{"formula": "tetragonal GaZnPd2Sr", "sg": "I4mm, tetragonal", "xc": "r²SCAN", "energy of formation [eV/atom]": -0.65}
{"formula": "KCr(CO3)2", "sg": "R-3", "xc": "r²SCAN+U", "energy of formation [eV/atom]": -1.92}
{"formula": "Lu2VRe2Si4", "sg": "P21/c", "xc": "GGA-PBE", "energy of formation [eV/atom]": -0.62}
{"formula": "orthorhombic Lu2TeO6 (lutetium tellurate)", "sg": "Aea2, orthorhombic", "xc": "HSE06", "energy of formation [eV/atom]": -2.48}
{"formula": "VO2F", "sg": "Pmn21", "xc": "r²SCAN+U", "energy of formation [eV/atom]": -2.43}
{"formula": "trigonal PdCo2F6", "sg": "P-31m, trigonal", "xc": "r²SCAN+U", "energy of formation [eV/atom]": -2.03}
{"formula": "Lu2Co11Zn6", "sg": "R-3m", "xc": "r²SCAN", "energy of formation [eV/atom]": -0.10}
{"formula": "VFe", "sg": "P4/nmm", "xc": "r²SCAN", "energy of formation [eV/atom]": -0.11}
{"formula": "orthorhombic Cr2FeCl6", "sg": "Pnnm, orthorhombic", "xc": "r²SCAN+U", "energy of formation [eV/atom]": -1.28}
{"formula": "α-titanium monoxide", "xc": "r²SCAN+U", "energy of formation [eV/atom]": -2.60, "lab value": "formation enthalpy -542.6 kJ/mol, or -2.812 eV/atom (298 K, Kubaschewski thermochemical tables)"}
{"formula": "Zr2Ag", "sg": "I4/mmm", "xc": "r²SCAN", "energy of formation [eV/atom]": -0.10}
{"formula": "cubic SnNiMn", "sg": "F-43m, cubic", "xc": "r²SCAN+rVV10", "energy of formation [eV/atom]": -0.21}